DFT results

In₃Rh₂La₃ in P6̄2m, no. 189 | DFT-r2SCAN | formation energy from the elements -0.7 eV per atom
Pb₃Mn₄Ba₂Ge in Amm2, no. 38 | MACE-MPA-0 (machine-learned potential) (remark: not the ground state) | formation energy from the elements 0.0 eV per atom
AlInP₂ in I4̄2d, no. 122 | HISS+SOC (remark: without LO-TO splitting) | highest-frequency Γ mode without LO–TO splitting 453 cm⁻¹
ScZrRhCu in F-43m, at 12 GPa | DFT-r2SCAN (remark: without LO-TO splitting) | highest-frequency Γ mode without LO–TO splitting 258 cm⁻¹
orthorhombic copper germanium selenide in Imm2, no. 44, ε_biax = +1% in the (001) plane, all other strains zero | DFT-r2SCAN | lowest Γ-point phonon frequency excluding acoustic modes (imaginary reported as negative) 54.61 cm⁻¹
PbGaFe in F4̄3m, no. 216 | vdW-DF-cx (remark: not the ground state) | net spin moment 0.7 Bohr magnetons per atom
Rh₃La₂Ge in R3̄m, no. 166 | DFT-r2SCAN | lowest Γ-point phonon frequency excluding acoustic modes (imaginary reported as negative) 71.95 cm⁻¹
ε-SnAg₃ in Pmmn, no. 59 | TM | volume per atom 18 Å³ per atom; vs measured: volume = 18.49 Å³/atom (diffraction)